| Crystal | Symmetry | Case | Functional | Remark | Result | experiment |
|---|---|---|---|---|---|---|
| tetrataenite (NiFe) | - | (001) in-plane biaxial strain of -1% | DFT (PBE) | - | electronic DOS in a window of about ±0.2 eV centered on the Fermi energy 0.622 states/eV per atom; average band velocity magnitude at EF 4.752 10⁵ m/s; spin polarization around the Fermi energy -46.66 %; largest single-site spin moment (m_max) 2.800 μ_B; E(ε) − E(0) 2.137 meV/atom; mean in-plane stress σ∥ (positive = tensile) -3.202 GPa | unstrained NiFe (alloy, Fm-3m): ordered moment = 2.6 μB (for Fe, neutron diffuse scattering) |
| GeSc₂Se₂Te₂ | R3m, no. 160 | - | DFT (PBEsol) | - | electronic DOS in a window of about ±0.2 eV centered on the Fermi energy 0.765 states/eV per atom | - |
| kappa-Co3AlC | Pm-3m | - | DFT (r2SCAN) | doubtful | electronic DOS in a window of about ±0.2 eV centered on the Fermi energy 0.485 states/eV per atom | - |
| CoZnO₂ | P6̄m2, no. 187 | - | DFT (r2SCAN) | - | electronic DOS in a window of about ±0.2 eV centered on the Fermi energy 0.391 states/eV per atom; spin polarization around the Fermi energy -99.83 %; largest single-site spin moment (m_max) 2.672 μ_B | - |
| NbTaS₂Se₂ | P3m1, no. 156 | (0001) in-plane biaxial strain of +1.5% | PBE+D3(BJ) | - | electronic DOS in a window of about ±0.2 eV centered on the Fermi energy 0.851 states/eV per atom; E(ε) − E(0) 5.487 meV/atom; mean in-plane stress σ∥ (positive = tensile) 3.097 GPa | - |
| SbIn | C2/m | - | PBE+D3(BJ) | - | electronic DOS in a window of about ±0.2 eV centered on the Fermi energy 0.521 states/eV per atom; average band velocity magnitude at EF 11.65 10⁵ m/s | - |
| NbMo₃C₂N₂ | Pm, no. 6 | -2.4% biaxial (010) strain at constant perpendicular cell length | LDA (VWN) | - | electronic DOS in a window of about ±0.2 eV centered on the Fermi energy 0.264 states/eV per atom | - |
| SrPt₃O₆ | Cmmm, no. 65 | - | vdW-DF | - | electronic DOS in a window of about ±0.2 eV centered on the Fermi energy 0.247 states/eV per atom | - |
| PbHgSSe | Pmm2, no. 25 | - | SCAN | - | electronic DOS in a window of about ±0.2 eV centered on the Fermi energy 0.170 states/eV per atom; average band velocity magnitude at EF 6.686 10⁵ m/s | - |
| LiPt₄Au₂Cd | Pmmm, no. 47 | (001) in-plane biaxial strain of +1.2% | DFT (r2SCAN) | - | electronic DOS in a window of about ±0.2 eV centered on the Fermi energy 0.417 states/eV per atom | - |
| Ti₃Co₃GeSi₂ | P6̄, no. 174 | +2.4% axial strain in the [11̄00] direction | revTPSS | - | electronic DOS in a window of about ±0.2 eV centered on the Fermi energy 0.802 states/eV per atom | - |
| copper monoxide | P4₂/mmc, no. 131 | (001) in-plane biaxial strain of +1.2% | WC | - | electronic DOS in a window of about ±0.2 eV centered on the Fermi energy 0.529 states/eV per atom; average band velocity magnitude at EF 3.136 10⁵ m/s; E(ε) − E(0) 1.685 meV/atom; mean in-plane stress σ∥ (positive = tensile) 2.204 GPa | - |